Simulation summary

Within HSE06, Sr2PoO (R-3m, no. 166) is found to have a calculated VBM–CBM gap of 1.08 eV.
ordered Hg0.5Cd0.5S (P3m1, no. 156) was studied in HSE06, where its calculated VBM–CBM gap equals 1.18 eV.
MgNi2Ge2 (Cmcm, no. 63) was studied in r2SCAN, where its calculated VBM–CBM gap equals 0.00 eV.
As measured, As2Se3 (amorphous) has an optical gap of 1.76 eV (298 K, Tauc gap). As2Se3 (R-3m) was studied in HSE06, where its calculated VBM–CBM gap equals 0.83 eV.
Within PBEsol, MgZr2O5 (Cmcm) is found to have a calculated VBM–CBM gap of 4.34 eV.
In the lab, PbS0.5Se0.5 (alloy, Fm-3m) shows a band gap of 0.33 eV (300 K). Within G0W0 with spin-orbit coupling, Pb2SeS (R-3m) is found to have a calculated VBM–CBM gap of 0.32 eV.
HfZr3O8 (P1) was studied in HSE06, where its calculated VBM–CBM gap equals 5.54 eV.
Within HSE06, ZnAlSbTe (P3m1, no. 156) is found to have a calculated VBM–CBM gap of 1.51 eV.
Be32Se31S (P-43m, no. 215) was studied in HSE06, where its calculated VBM–CBM gap equals 3.49 eV.
In the lab, ZrW2O8 (P213) shows a band gap of 4.0 eV. ZrW2O8 (C2/c, no. 15) was studied in DD-r2SCANH with spin-orbit coupling, where its calculated VBM–CBM gap equals 5.85 eV.
LuU2O2Se3 (I4/mmm, no. 139) was studied in r2SCAN, where its calculated VBM–CBM gap equals 0.00 eV.
YTiP (P4/nmm, no. 129) was studied in r2SCAN+rVV10, where its calculated VBM–CBM gap equals 0.00 eV.
Ba3HfSn12O16 (Pm, no. 6) was studied in HSE06, where its calculated VBM–CBM gap equals 0.48 eV.
Measurements on RbBr (Fm-3m) find a band gap of 7.4 eV (rocksalt). Within HSE06, rock-salt RbBr (Fm-3m, no. 225) is found to have a calculated VBM–CBM gap of 5.53 eV.
Within DD-r2SCANH with spin-orbit coupling, NaAlTe2 (I4/mcm, no. 140) is found to have a calculated VBM–CBM gap of 2.37 eV.
Gd2SeBr2 (R-3m, no. 166) was studied in HSE06, where its calculated VBM–CBM gap equals 0.00 eV.